DFT results

formula & symmetry & system & experiment & theory & remark & magnetization M [μ_B/atom] \\
\hline
WCoPt2 & I4/mmm & (100) surface, 5.7 Å film & - & r2SCAN+rVV10 & - & 0.5 \\
Co4NiCu & P3m1 & (11-20) surface, 3.7 Å film & - & vdW-DF & - & 1.3 \\
IrCo5(010) & Cm & 3.8 Å film & - & PBEsol & - & 1.7 \\
Hf2CoNi6 & - & slab cut parallel to the (001) plane, about 12 Å thick (on the ordered crystal's own axes), with Pt for the outermost Ni & - & WC & - & 0.2 \\
UIrAl & P-62m & - & saturation moment per atom = 0.32 μB (magnetization) & PBEsol & - & 0.5 \\
V2S3(11-20) & R-3c & 8.4 Å film & - & PBEsol & - & 0.3 \\
Ti2VS4Te2 & C2/m & - & - & rev-vdW-DF2 & - & 0.2 \\
LaCu2F6(010) & C2/m & 6.1 Å film & - & HSE06 & - & 0.1 \\
CsCl-type DyCd(110) & - & 5.3 Å film & - & PBEsol+SOC & - & 2.3 \\
Mn2Ag2AlS6 & - & slab cut parallel to the (010) plane, about 10 Å thick (on the ordered crystal's own axes), with Se for the outermost S & - & PBEsol & - & 0.4 \\
Cr4GeC2As(11-20) & P-6m2 & 4.4 Å film & - & PBEsol & - & 0.5 \\
FeRh3Al2(101) & P4/mmm & 8.4 Å film & - & r2SCAN & - & 0.7 \\
DyCuOSe & P4/nmm & - & - & r2SCAN & not the ground state & 1.2 \\
Fe5Co3B8 & Cm & - & - & PBEsol & - & 0.3 \\
MnS2 & P-3m1 & 2D slab, 2 layers & - & SCAN+rVV10 & - & 1.0 \\
TiVWFe9 & R3m & - & - & MS-B86bl & doubtful & 0.7 \\